Simulation summary

| Crystal | Symmetry | Case | Method | Remark | Result | lab value |
|---|---|---|---|---|---|---|
| RuCo₈ | I4/mmm | - | DFT-LDA | - | D(E) averaged from about 0.2 eV below to about 0.2 eV above EF 1.720 states/eV per atom; degree of spin polarisation around EF -12.59 %; highest spin magnetic moment among all atomic sites 1.398 Bohr magnetons | - |
| BiAs7Se12 | Pm | - | HSE06+D3(BJ) | doubtful: it includes the strain energy of another functional's geometry | formation energy per atom -0.11 eV per atom | - |
| FeSnPb | Ima2 | - | DFT (r2SCAN) | doubtful: it includes the strain energy of another functional's geometry | formation energy per atom 0.26 eV per atom | - |
| C₁₀Cl₈ | P2₁/c | - | HSE03+SOC | - | calculated VBM–CBM gap 2.85 eV | - |
| Cd7BeS6Se2 | P3m1 | +2% biaxial strain in the (11-20) plane, other dimensions held | DFT (r2SCAN) | - | electron effective mass 0.16 m₀ | - |
| RuH₃ | Pm3̄m | - | DFT (r2SCAN) | - | volume per atom 5.5 Å3/atom | - |
| Sn₇S₂SeTe₄ | R3m | - | DFT (PBEsol) | - | volume per atom 28.1 Å3/atom | - |
| Na2H4GaO4Cl | P4/nmm | - | DFT (PBEsol) | - | bulk modulus B 33 GPa | - |
| LaPt2Zn2 | I4/mmm | - | N12 | - | volume per atom 19.1 Å3/atom | - |
| ordered Cs₀.₇₅Na₀.₂₅O₂ | C2/m | - | DFT (r2SCAN) | - | volume per atom 20.2 Å3/atom | - |
| MoPdSi | Pnma | - | MACE-MPA-0 (machine-learned potential) | doubtful: it relaxed to a cell whose proportions differ from the given one's by over 8% | bulk modulus B 235 GPa | - |
| CdSnSeTe | - | free-standing 2D crystal, strained +2% along both in-plane axes | DFT (r2SCAN) | - | lowest q = 0 optical phonon frequency ν_opt (minus sign if imaginary) 17.80 cm⁻¹ | - |
| hcp Cd | P6₃/mmc | external pressure of 4.5 GPa | optB88-vdW | doubtful: the k-mesh, or the interpolation on it, may be too coarse | volume per atom 20.6 Å3/atom | Cd (P63/mmc) at ambient pressure: volume 21.59 Å³/atom (diffraction) |
| MgYCu4 | F-43m | - | DFT (PBEsol) | - | calculated VBM–CBM gap 0.00 eV | - |
| Hf4PtSe6Te4 | P3m1 | - | DFT (r2SCAN) | - | D(E) averaged from about 0.4 eV below to about 0.4 eV above EF 0.154 states/eV per atom | - |
| CS₂ | Cmce | -2.4% equibiaxial strain in (001) | DFT-LDA | doubtful: it relaxed to a cell whose proportions differ from the given one's by over 8% | volume per atom 21.4 Å3/atom | - |
| HfZr₂Pd₄Ge₂Si₂ | Immm | - | DFT (PBEsol) | - | ΘD (elastic) 396.4 K | - |
| FeCo₃Zn₄ | P4/mmm | +3% equibiaxial strain in (001) | DFT (r2SCAN) | - | D(E) averaged from about 0.2 eV below to about 0.2 eV above EF 0.418 states/eV per atom; degree of spin polarisation around EF -14.16 %; highest spin magnetic moment among all atomic sites 2.764 Bohr magnetons; strain energy 9.292 meV per atom; average in-plane stress (tensile positive) 3.945 GPa | - |
| MnPdP | P4/nmm | - | MACE-MPA-0 (machine-learned potential) | without LO-TO splitting | highest-frequency Γ mode without LO–TO splitting 373 cm⁻¹ | - |
| FeNb₂S₆ | Cm | +1.6% uniaxial deformation along [010], cell otherwise fixed | r2SCAN+rVV10 | doubtful | hole conductivity effective mass (directional harmonic mean) 2.261 m₀ | - |
| Fr2Cu2Br3Cl3 | R-3m | - | DFT (PBEsol) | - | D(E) averaged from about 0.2 eV below to about 0.2 eV above EF 0.339 states/eV per atom | - |
| PdHF₆ | C2/m | +1.5% equibiaxial strain in (001) | optB88-vdW | doubtful: the average over energy may be far from the value at the Fermi level itself, and can even change the other way | D(E) averaged from about 0.2 eV below to about 0.2 eV above EF 0.770 states/eV per atom | - |
| AlBiSe | Pnma | with the lattice vectors of AlBiTe | hybrid DFT (HSE06) | doubtful | imaginary refractive index (589 nm) 0.428 | - |
| SnSi₂ | P6₄22 | - | hybrid DFT (HSE06) | - | calculated VBM–CBM gap 0.00 eV | - |
| YTaPb | P4/nmm | - | BEEF-vdW | - | formation energy per atom -0.06 eV per atom | - |
| NiO | I4/m | with the lattice vectors of SnO | vdW-DF2 | - | D(E) averaged from about 0.2 eV below to about 0.2 eV above EF 1.227 states/eV per atom; degree of spin polarisation around EF -26.41 %; highest spin magnetic moment among all atomic sites 1.084 Bohr magnetons | unstrained NiO (rhombohedrally distorted rocksalt, antiferromagnetic, Fm-3m): ordered moment 1.9 μB (for Ni, 7.7 K, neutron powder diffraction) |
| TaIr8 | I4/mmm | - | DFT (r2SCAN) | - | volume per atom 14.6 Å3/atom | - |
| BeO | P42/mnm | -2% uniaxial strain along [100] | r2SCAN-L | - | volume per atom 7.1 Å3/atom | unstrained BeO (P42/mnm): volume 6.97 Å³/atom (diffraction) |
| SrCo₂O₃ | Cmmm | - | PET-OMat-S (machine-learned potential) | - | volume per atom 13.7 Å3/atom | - |
| CuZn₂AlTe₄ | Ama2 | - | DFT (PBEsol) | - | calculated VBM–CBM gap 0.65 eV | - |
| YScSe | P4/nmm | - | MACE-MPA-0 (machine-learned potential) | - | volume per atom 22.0 Å3/atom | - |
| NiAs-type NbS | P63/mmc | -1.5% uniaxial strain along [1-100] | HLE17 | - | calculated VBM–CBM gap 0.00 eV | - |